Simulation summary

Calculations on zinc-blende GaP (F-43m) (+1% uniaxial strain along [110]) with LDA yield an electron effective mass m* of 0.30 mₑ. In experiments on GaP (F-43m), the electron mass is 0.25 m_e (n-type, cyclotron mass, B along [100], pulsed-field cyclotron resonance).
Calculations on monoclinic VO4 (C2/c) with HSE06 yield a calculated direct gap Eg,dir of 2.309 eV.
With PBE, we obtain for trigonal Al2PAs (P3m1) (remark: without LO-TO splitting) a highest Γ-point phonon frequency of 428 cm-1.
With PBEsol, we obtain for orthorhombic Ni2AuIn3 (Cccm) (under 7.5 GPa) a lattice parameter a of 5.191 Å, a unit cell dimension b of 9.267 Å, a c lattice constant of 8.745 Å, a crystallographic density Dx of 10.40 g cm⁻³, a mean NN distance of 2.604 Å and a smallest first-neighbour distance of gold of 2.595 Å.
With PBEsol, we obtain for alpha-quartz SiO2 (P3221) a lowest ω_opt(Γ) (< 0 if imaginary) of 121.6 cm-1, a ⟨ε∞⟩ of 2.481, a directionally averaged long-wavelength refractive index of 1.575 and a birefringence n∥ − n⊥ relative to the optic axis of 0.010. When it is measured, the electronic permittivity is 2.4 (α-quartz), the refractive index is 1.55 (quartz, average index) and the size of the birefringence is 0.009 (quartz, approximate value).
Calculations on trigonal Cd4SSeTe2 (P3m1) with MS2 yield a calculated direct gap Eg,dir of 0.345 eV.
Calculations on orthorhombic ScInN2 (Pmm2) (ε_biax = +1.5% in the (001) plane) with PBEsol yield a lattice parameter a of 3.286 Å, a unit cell dimension b of 4.655 Å, a c lattice constant of 9.543 Å, a crystallographic density Dx of 6.409 g cm⁻³, a mean NN distance of 2.262 Å and a smallest first-neighbour distance of nitrogen of 2.211 Å.
Calculations on trigonal WMoS2Se2 (P3m1) (ε_biax = -1.2% in the (0001) plane) with PBE+D3(BJ) yield a volume per atom of 18.2 Å^3/atom.
Calculations on rock-salt AgBr (Fm-3m) with CHGNet 0.3.0 (machine-learned potential) yield a volume per atom of 25.3 Å^3/atom. In the lab, it shows a volume of 24.07 Å³/atom (diffraction).
Calculations on trigonal Hg3Zn3S5Se (P3m1) with MACE-MPA-0+D3(BJ) (machine-learned potential) yield a lowest ω_opt(Γ) (< 0 if imaginary) of 17.51 cm-1.
Calculations on Si2GeSn (P3m1) (+1.5% biaxial strain in the (0001) plane) with GFN1-xTB (tight binding) yield a ΔE vs. the undeformed cell of 4.188 meV/atom and an avg. in-plane stress (+ = tension) of 1.772 GPa.
Calculations on trigonal HfZrMo4N6 (P3m1) with WC yield a calculated band-gap energy of 0.00 eV.
Calculations on trigonal In3GaSe3S (P3m1) with PBE+D3(BJ) yield a harmonic average of the effective mass of holes over crystal directions of 0.170 mₑ.
Calculations on tetragonal Ba2YCu3O8 (P4/mmm) with r2SCAN yield a mean density of states in a window of roughly ±0.4 eV centred on EF of 0.411 states/eV per atom.
Calculations on rhombohedral Cs4GaVCl12 (R-3m) with PBEsol yield a lattice parameter a of 7.232 Å, a c lattice constant of 34.71 Å, a crystallographic density Dx of 3.414 g cm⁻³ and a mean NN distance of 2.562 Å.
Calculations on cubic CsSnBr3 with HSE06@PBE yield a calculated band-gap energy of 0.89 eV.
Calculations on orthorhombic WPtSi (Pnma) with PBEsol yield a formation enthalpy of -0.34 eV atom⁻¹.
Calculations on quartz-type GeO2 with AM05 (remark: doubtful: it includes the strain energy of another functional's geometry) yield a formation enthalpy of -1.60 eV atom⁻¹. Measurements on GeO2 (P3121) find a formation enthalpy of -551 kJ/mol (hexagonal, 298 K).
Calculations on tetragonal Al3Sn (I4/mmm) with PBE+D3(BJ) (remark: without LO-TO splitting) yield a highest Γ-point phonon frequency of 253 cm-1.
Calculations on orthorhombic SnGe3O8 (Cmmm) with PBE yield a calculated band-gap energy of 1.20 eV.
With SCAN, we obtain for LiAgNi2O4 (P2/m) a mean density of states in a window of roughly ±0.2 eV centred on EF of 0.292 states/eV per atom, a spin polarization near the Fermi level of 99.97 % and a highest spin magnetic moment among all atomic sites of 1.429 μ_B.
Calculations on Rh4CoAl3 (P3m1) with LDA (VWN) yield a net magnetic moment μ of 0.12 μB/atom.
Calculations on hexagonal HfTiN2 (P-6m2) with PET-OMat-S (machine-learned potential) yield a volume per atom of 11.0 Å^3/atom.
With SevenNet-0+D3(BJ) (machine-learned potential), we obtain for orthorhombic AgInAsCl (I2_12_12_1) (ε_biax = -1.5% in the (001) plane) (remark: doubtful: it relaxed to a cell whose proportions differ from the given one's by over 8%) a ΔE vs. the undeformed cell of 1.694 meV/atom and an avg. in-plane stress (+ = tension) of -0.594 GPa.
Calculations on InGa2Al2P5 (Imm2) (-2.4% biaxial strain in the (010) plane) with revTPSS yield an electron effective mass m* of 0.36 mₑ.
With LAK, we obtain for hexagonal In2GaAlS6 (P-6m2) (under 2 GPa) a calculated band-gap energy of 1.42 eV.
Calculations on hexagonal Mn2SeTe (P-6m2) (ε_biax = +1.2% in the (0001) plane) with PBE (remark: doubtful) yield a mean density of states in a window of roughly ±0.2 eV centred on EF of 0.072 states/eV per atom.
Calculations on orthorhombic In4PNSb2 (Pmm2) with revPBE yield a calculated band-gap energy of 0.00 eV.
With PBE+D3(BJ), we obtain for InGa7Se4S4 (Cm) a volume per atom of 23.6 Å^3/atom.
With optB88-vdW, we obtain for trigonal MnFePtPd9 (P3m1) a mean density of states in a window of roughly ±0.4 eV centred on EF of 1.042 states/eV per atom, a spin polarization near the Fermi level of -21.53 % and a highest spin magnetic moment among all atomic sites of 4.142 μ_B.
With revPBE+D3(BJ), we obtain for orthorhombic GeSiO4 (Cmmm) (ε_[100] = +1%, uniaxial) a volume per atom of 8.8 Å^3/atom.
Calculations on monoclinic NbWAs2P2 (Cm) (ε_[001] = -3%, uniaxial) with r2SCAN yield a mean density of states in a window of roughly ±0.2 eV centred on EF of 0.405 states/eV per atom, a ΔE vs. the undeformed cell of 10.59 meV/atom and a uniaxial stress (tension positive) of -6.842 GPa.